DFT results

compound & space group & case & method & remark & volume [Å³ per atom] & experiment \\
\hline
BaHOI & P63mc & - & HSE06 & - & 27 & - \\
Y$_3$Ni$_4$Si$_4$ & Immm & - & MACE-MPA-0 (machine-learned potential) & - & 16 & - \\
Co2NiCu3Sn2 & Pm & -1% uniaxial strain along [001] & SevenNet-0 (machine-learned potential) & - & 13 & - \\
BaCo$_2$Ga$_5$ & Immm & - & r²SCAN & - & 19 & - \\
CdBeTiSe4 & I-4 & - & r²SCAN & - & 26 & - \\
MgScIr$_4$ & F$\bar{4}$3m & - & SCAN+rVV10 & - & 16 & - \\
MnNiZn6 & Fm-3m & - & PBEsol & not the ground state & 13 & - \\
Mg$_2$SiS$_4$ & P$\bar{3}$m1 & [11$\bar{2}$0] axis strained uniaxially by +2% & r²SCAN & - & 20 & - \\
Be$_2$BO$_3$H & R$\bar{3}$c & (0001) in-plane biaxial strain of -1.5% & PET-OMat-S+D3(BJ) (machine-learned potential) & - & 9 & - \\
Hf3SnO8 & R-3m & at 15 GPa & PET-OMat-S+D3(BJ) (machine-learned potential) & - & 10 & - \\
Mo$_2$TiVO$_8$ & Cmmm & - & PBEsol & not the ground state; doubtful & 10 & - \\
Zr$_2$Sn & I4/mcm & - & OFR2 & - & 22 & - \\
Cs2PF6 & Fm-3m & - & PBEsol & - & 20 & - \\
NbV$_2$Si & Ama2 & - & HSE06 & - & 14 & - \\
MoCo3 & P-6m2 & - & PET-OMat-S (machine-learned potential) & - & 12 & MoCo3 (P63/mmc): volume 11.69 Å³/atom (diffraction) \\
Ba$_2$HfO$_4$ & I4/mmm & (110) in-plane biaxial strain of -0.5% & PBEsol & - & 16 & - \\
Na2InBiBr6 & R3 & - & r²SCAN & - & 34 & - \\
ZnAlSbSe & R3m & - & PET-OMat-S (machine-learned potential) & - & 27 & - \\
Co$_4$FePtNi$_{12}$ & P$\bar{1}$ & - & PBEsol & - & 11 & - \\
Na$_3$NO$_3$Se & R3c & - & PBEsol & - & 14 & - \\
Ti$_2$TaAl$_3$ & Cmmm & - & mBEEF & - & 16 & - \\
Sc$_2$GaAlN$_4$ & Cm & - & PET-OMAD-S+D3(BJ) (machine-learned potential) & - & 10 & - \\
Ta2NbGe2 & P4/mbm & - & MACE-MPA-0 (machine-learned potential) & - & 16 & - \\
Mn$_2$Fe$_3$Co$_2$ & Cm & - & PET-OMat-S (machine-learned potential) & - & 11 & - \\
Sn4GeTe5 & R-3m & - & r²SCAN0 & - & 31 & - \\
IrCo$_2$CuGa$_4$ & R$\bar{3}$m & - & HSE12s & doubtful: a missing or small moment may come from starting with too little spin, or none & 12 & - \\
tungsten & Fd$\bar{3}$m & (001) in-plane biaxial strain of +0.75% & PBEsol & - & 16 & unstrained W (Im-3m): volume 15.85 Å³/atom (298 K, diffraction) \\
C$_2$GeSi & R3m & (0001) in-plane biaxial strain of -1% & rev-vdW-DF2 & - & 12 & - \\
CrHf2Pd & Fm-3m & - & r²SCAN & - & 17 & - \\
HfRuGe & P$\bar{6}$m2 & - & MS-B86bl & - & 16 & - \\
ZrTi$_3$Se$_{12}$ & Cm & - & r²SCAN+D3(BJ) & - & 22 & - \\
Ti$_2$Rh$_2$Co$_2$ZnAl & Pmmm & - & PBEsol & - & 13 & - \\